First-principles data

According to PBE, wurtzite magnesia (P63mc, hexagonal) (remark: without LO-TO splitting) has a highest-frequency Γ mode without LO–TO splitting of 522 1/cm. When MgO (rocksalt, Fm-3m) is measured, the highest zone-centre phonon is 396.5 cm⁻¹ (single crystal, 295 K, infrared reflectance). At the r2SCAN level, cadmium sulphide (CdS) (P63mc, hexagonal) (at the lattice parameters of CdSe) (remark: without LO-TO splitting) shows a highest-frequency Γ mode without LO–TO splitting of 246 1/cm. As measured, CdS (F-43m) has a highest zone-centre phonon of 246 cm⁻¹ (film, 4.1 nm, 100 K, in situ resonant Raman). According to GFN1-xTB (tight binding), hcp Ag (P63/mmc) (remark: without LO-TO splitting) has a highest-frequency Γ mode without LO–TO splitting of 161 1/cm. At the PBEsol level, Al2CuRh (P4/mmm, tetragonal) (remark: without LO-TO splitting) shows a highest-frequency Γ mode without LO–TO splitting of 371 1/cm. According to SevenNet-l3i5 (machine-learned potential), Co2PBr (R3m) (remark: without LO-TO splitting) has a highest-frequency Γ mode without LO–TO splitting of 573 1/cm. At the r2SCAN level, fluorite-type scandium dihydride (Fm-3m, cubic) (remark: without LO-TO splitting) shows a highest-frequency Γ mode without LO–TO splitting of 1226 1/cm. At the PET-OMAD-S+D3(BJ) (machine-learned potential) level, ε-indium monoselenide (-2.4% equibiaxial strain in (0001)) (remark: without LO-TO splitting) shows a highest-frequency Γ mode without LO–TO splitting of 240 1/cm. As measured, unstrained InSe (P-6m2) has a highest zone-centre phonon of 226 cm⁻¹ (Raman scattering). According to PBE, Ge5Si (P3m1, trigonal) (remark: without LO-TO splitting) has a highest-frequency Γ mode without LO–TO splitting of 381 1/cm.